Calculated properties

Calculations on alpha-aluminum with rev-vdW-DF2 yield a density of states N(E) averaged over approximately E_F ± 0.4 eV of 0.395 states/eV per atom.
With PBE, we obtain for a 2D sheet of MnCdBrCl3 a magnetic moment of 0.83 μ_B/atom.
Calculations on a rhombohedral Ni3Fe2(10-11) slab (R-3m, no. 166) (film 4.3 angstroms in thickness) with MACE-MPA-0 (machine-learned potential) yield a γ_surf of 2.14 J/m2.
Calculations on a neutral vacant N site (Va_{N}) (site 8 of 8) in monoclinic GeSi5N8 (Pm, no. 6) (supercell size: 28 atoms) with PBEsol yield an average displacement of first-nearest-neighbor atoms away from the defect site of -0.046 Å and a greatest distance moved by any host atom of 0.054 Å.
With LDA, we obtain for a neutral Hf interstitial in HfNCl (R-3m) (under +1.6% of biaxial strain in the (0001) plane (on the ordered crystal's own axes), 24-atom cell) (remark: doubtful: the moment doesn't fit the electron count, so bands are partly filled on this k-mesh) a net spin magnetisation per cell of 1.591 μB and a max. atomic spin moment m_s of 0.703 μB.
Calculations on a tetragonal niobium tetratelluride(110) slab (P4/mcc, no. 124) (film 14.0 angstroms in thickness) with PBE yield a γ_surf of 0.18 J/m2.
With LDA, we obtain for the (010) surface of Al5InN6 (C2/m) (8.9 Å film) a valence band maximum below the vacuum level of 4.72 eV.
Calculations on WMoSi4 (Cmmm) with SevenNet-l3i5 (machine-learned potential) yield a lowest zone-center optical phonon frequency (negative if imaginary) of 96.87 1/cm.
Calculations on a neutral vacant C site (Va_{C}) in trigonal Ge7C (P3m1, no. 156) (in the carbon-rich limit, using a cell of 32 atoms) with PBEsol (remark: doubtful) yield an E_form of -2.19 eV.
With LDA, we obtain for a W substitutional on Mo (W_{Mo}) in hexagonal NbMoTe4 (P-6m2, no. 187) (1 out of 4) (remark: doubtful: it includes the strain energy of another functional's geometry) a substitutional energy of 0.57 eV.
As measured, bulk InSe (hexagonal layered) has a smallest direct gap of 1.4 eV. Calculations on a 2D sheet of monoclinic indium monoselenide (3-layer-thick film) with HSE06@PBE yield a calculated direct gap E_g,dir of 2.135 eV.
Calculations on the (110) surface of rock-salt CaTe (Fm-3m) (4.5 Å film) with LAK yield a calculated direct gap E_g,dir of 2.486 eV.
Calculations on the (110) surface of Ba2PtH6 (Cmce) (8.2 Å film) with AM05 yield a γ_surf of 0.53 J/m2.
With SCAN, we obtain for Pb2SSe (P3m1) (remark: doubtful: it includes the strain energy of another functional's geometry) a formation enthalpy of -0.45 eV atom⁻¹.
Calculations on a monoclinic In4Au(100) slab (C2/m, no. 12) (film 6.0 angstroms in thickness) with rSCAN yield a density of states N(E) averaged over approximately E_F ± 0.2 eV of 0.447 states/eV per atom.
Calculations on a neutral vacant Na site (Va_{Na}) (6-fold site) in hexagonal Sr2Na2CS (P-6, no. 174) (36-site supercell, all Δμ = 0 relative to the elemental phases) with PBEsol (remark: doubtful) yield an E_form of 0.04 eV.
With PBEsol, we obtain for an Al substitutional on Ga (Al_{Ga}) in rhombohedral Ga2Li3 (R-3m, no. 166) (1 out of 14) a density of states N(E) averaged over approximately E_F ± 0.4 eV of 0.180 states/eV per atom.
With PET-OMat-S (machine-learned potential), we obtain for cubic FeAl3Co4 (Im-3m, no. 229) a G_VRH of 100.5 GPa, a Hill-averaged Young's modulus of 253.3 GPa, a highest phonon frequency at q = 0 for the cell used in the calculation of 389.4 1/cm and an E_mix (ref. CoFe and CoAl, both Pm-3m) of 8.123 meV/atom.
With PBE, we obtain for Sr2ZrTiO6 (I4/m) a calculated band gap E_g of 2.69 eV.
With PBE, we obtain for a trigonal ZnMgO2(11-20) slab (P3m1, no. 156) (film 6.6 angstroms in thickness) a valence band maximum below the vacuum level of 5.72 eV.
With r2SCAN, we obtain for a cubic PaSO(110) slab (F-43m, no. 216) (film 4.2 angstroms in thickness) a γ_surf of -0.13 J/m2.
Calculations on the (11-20) surface of Na5Cl4Br (R-3m) (4.0 Å film) with PBEsol yield a calculated band gap E_g of 4.29 eV.
Experimentally, BiSI (Pnma) has an electron affinity of 4.3 eV (film, nanostructure, UPS ionisation energy minus optical gap). Calculations on an orthorhombic bismuth sulfoiodide(010) slab (Pnma, no. 62) (film 8.3 angstroms in thickness) with r2SCAN yield an electron affinity of 3.79 eV.
With SevenNet-l3i5+D3(BJ) (machine-learned potential), we obtain for the neutral Li interstitial (Li_{i}) in rhombohedral Al2AsSb (R3m, no. 160) (28-site supercell, all Δμ = 0 relative to the elemental phases) an E_form of -0.22 eV.